Calculated properties

| crystal | symmetry | case | experimental value | functional | remark | result |
|---|---|---|---|---|---|---|
| In<sub>3</sub>As<sub>2</sub>Sb | Immm | biaxially strained by +1% in the (001) plane | - | HISS | - | calculated band gap 0.00 eV |
| Fe-Pt-Mn compound Fe<sub>2</sub>Pt<sub>3</sub>Mn<sub>2</sub> | C2/m | - | - | DFT (r2SCAN) | not the ground state | net spin moment 2.15 μB per atom |
| CaFeIrGe<sub>2</sub> (calcium iron iridium germanide) | I-4m2 | biaxially strained by +1.5% in the (100) plane | - | DFT (r2SCAN) | - | lattice constant c 10.87 Å; crystallographic density D<sub>x</sub> 8.055 g/cm³; mean nearest-neighbor separation 2.596 Å; minimum first-shell distance around Fe 2.457 Å; maximum first-shell Fe–neighbour separation r<sub>max</sub> 2.483 Å; perpendicular strain ε<sub>⊥</sub> along the (100) normal -1.305 % |
| Ca-Mg-Co compound CaMgCo<sub>4</sub> | F-43m | - | - | DFT-PBEsol | - | lattice parameter a 6.930 Å; crystallographic density D<sub>x</sub> 5.990 g/cm³; mean nearest-neighbor separation 2.582 Å; minimum first-shell distance around Mg 2.872 Å; maximum first-shell Mg–neighbour separation r<sub>max</sub> 3.001 Å |
| Hf3FeIr2 | P4/mmm | - | - | PET-OMat-S (machine-learned potential) | - | C<sub>11</sub> 178.2 GPa; C<sub>12</sub> 199.2 GPa; C<sub>13</sub> 161.0 GPa; C<sub>33</sub> 226.6 GPa; C<sub>44</sub> 64.50 GPa |
| Mg-Al-Ga compound MgAl<sub>2</sub>Ga | I-4m2 | - | - | MACE-MPA-0 (machine-learned potential) | - | shear modulus (VRH average) 19.34 GPa; VRH Young's modulus 52.24 GPa; C<sub>11</sub> 82.08 GPa; C<sub>12</sub> 48.40 GPa; C<sub>13</sub> 44.25 GPa; C<sub>33</sub> 87.49 GPa |
| B<sub>7</sub>N<sub>4</sub>P<sub>3</sub> | I-4m2 | +3% strain along the [100] axis, no transverse cell relaxation | - | GFN1-xTB (tight binding) | - | calculated smallest valence-to-conduction band gap at the same k-point 2.740 eV |
| Ru-Au-Al compound RuAu<sub>3</sub>Al<sub>4</sub> | P4/mmm | - | - | hybrid DFT (HSE06) | - | N(E) within ~0.2 eV of E<sub>F</sub> 0.339 states/eV per atom; C<sub>11</sub> 219.5 GPa; C<sub>12</sub> 95.02 GPa; C<sub>13</sub> 159.8 GPa; C<sub>33</sub> 143.2 GPa; C<sub>44</sub> 47.05 GPa |
| WNi3 | Pm-3n | - | - | DFT-PBEsol | - | N(E) within ~0.2 eV of E<sub>F</sub> 0.239 states/eV per atom; shear modulus (VRH average) 55.76 GPa; VRH Young's modulus 156.5 GPa; C<sub>11</sub> 502.7 GPa; C<sub>12</sub> 154.0 GPa; C<sub>44</sub> 19.42 GPa |
| BaNbS<sub>3</sub> (barium niobium sulfide) | Pm-3m | biaxially strained by +0.5% in the (001) plane | - | AM05 | - | N(E) within ~0.2 eV of E<sub>F</sub> 0.287 states/eV per atom; strain energy 0.519 meV atom⁻¹; average in-plane stress (tensile positive) 0.826 GPa |
| CdZnSe<sub>2</sub> (cadmium zinc selenide) | P3m1 | biaxially strained by -3.6% in the (0001) plane | unstrained CdZnSe2 (alloy, F-43m): band gap 2.1 eV (experimental value quoted from Adachi's 2009 compilation) | GW (G₀W₀@PBE) | - | calculated smallest valence-to-conduction band gap at the same k-point 1.418 eV |
| C<sub>2</sub>H<sub>6</sub>IAs | Pbca | - | - | r2SCAN+D3(BJ) | - | volume 13.9 Å³ per atom |
| PdHF6 | C2/m | - | - | optB88-vdW | - | E<sub>form</sub> -1.28 eV per atom |
| La-Zn-Ga compound LaZn<sub>4</sub>Ga<sub>2</sub> | Cmmm | at 20 GPa | - | hybrid DFT (HSE06) | - | volume 15.4 Å³ per atom |
| CsRbLi2Br4 | Imm2 | +3.6% shear strain between [100] and [010] | - | r2SCAN+D3(BJ) | - | calculated smallest valence-to-conduction band gap at the same k-point 4.956 eV |
| Ga-Sn compound Ga<sub>3</sub>Sn<sub>2</sub> | R-3m | - | - | WC | - | calculated band gap 0.00 eV |
| ZnCoAl4O8 | F-43m | - | - | PET-OMat-S (machine-learned potential) | - | lowest Γ-point phonon frequency excluding acoustic modes (imaginary reported as negative) 185.7 cm^-1 |
| Pd-In compound PdIn | P6/mmm | - | PdIn (Pm-3m): formation enthalpy -122.8 kJ/mol (powder, 320 K, liquid-tin solution calorimetry) | SCAN+rVV10 | - | E<sub>form</sub> -0.54 eV per atom |
| GeO<sub>2</sub> (germanium oxide) | P2<sub>1</sub> | - | - | DFT (r2SCAN) | doubtful | directional harmonic mean hole mass ⟨1/m<sub>h</sub>*⟩⁻¹ 4.195 m_e |
| C<sub>16</sub>H<sub>16</sub>N<sub>2</sub>Te<sub>4</sub> | P-1 | - | - | r2SCAN+D3(BJ) | - | crystallographic density D<sub>x</sub> 2.650 g/cm³; mean nearest-neighbor separation 1.238 Å; lattice parameter a 6.543 Å; b 7.995 Å; lattice constant c 9.654 Å; d<sub>avg</sub> (Te site to first-shell neighbours) 2.081 Å |
| ZrNb3Os | R3m | - | - | hybrid DFT (HSE06) | doubtful: it includes the strain energy of another functional's geometry | E<sub>form</sub> -0.21 eV per atom |
| Pt2NiRu3 | R3m | - | - | PET-OMat-S (machine-learned potential) | without LO-TO splitting | highest optical phonon frequency at Γ 243 cm^-1 |
| NiMn<sub>2</sub>TiO<sub>6</sub> (nickel manganese titanium oxide) | R3 | - | - | DFT (LDA) | doubtful: it includes the strain energy of another functional's geometry | E<sub>form</sub> -2.28 eV per atom |
| Co5Al4Pb | P4/mmm | - | - | PET-OMat-S (machine-learned potential) | - | C<sub>11</sub> 223.1 GPa; C<sub>12</sub> 108.5 GPa; C<sub>13</sub> 86.95 GPa; C<sub>33</sub> 224.4 GPa; C<sub>44</sub> -93.50 GPa |
| Heusler AlCo<sub>2</sub>Nb | - | at 4 GPa | - | DFT-PBEsol | - | volume 12.5 Å³ per atom |
| Fe-In compound FeIn | P6/mmm | FM configuration | - | WC | - | net spin moment 0.99 μB per atom |
| ilmenite-type zinc metatitanate | R-3 | +1% strain applied along the [0001] axis | - | DFT-PBEsol | - | directional harmonic mean hole mass ⟨1/m<sub>h</sub>*⟩⁻¹ 1.393 m_e; strain energy 0.566 meV atom⁻¹; uniaxial stress σ (positive in tension) 2.064 GPa |
| cubic cadmium titanium oxide | - | - | - | DFT (r2SCAN) | - | energy per atom referenced to the Pna21 structure 168.5 meV atom⁻¹ |
| Ba3As2Sb | P-62m | - | - | hybrid DFT (HSE06) | - | volume 38.5 Å³ per atom |
| CaZnO<sub>2</sub> (calcium zinc oxide) | Pmmn | biaxially strained by -1.2% in the (001) plane | - | HSE06@PBE | - | calculated band gap 4.30 eV |
| Cd<sub>3</sub>MgSeSTe<sub>2</sub> | Cm | - | - | DFT-PBEsol | - | calculated smallest valence-to-conduction band gap at the same k-point 0.810 eV |
| Ba<sub>2</sub>ZnO<sub>3</sub> (barium zinc oxide) | Immm | +2% strain applied along the [100] axis | - | PBEsol+D3(BJ) | - | conduction-band effective mass 0.56 m_e |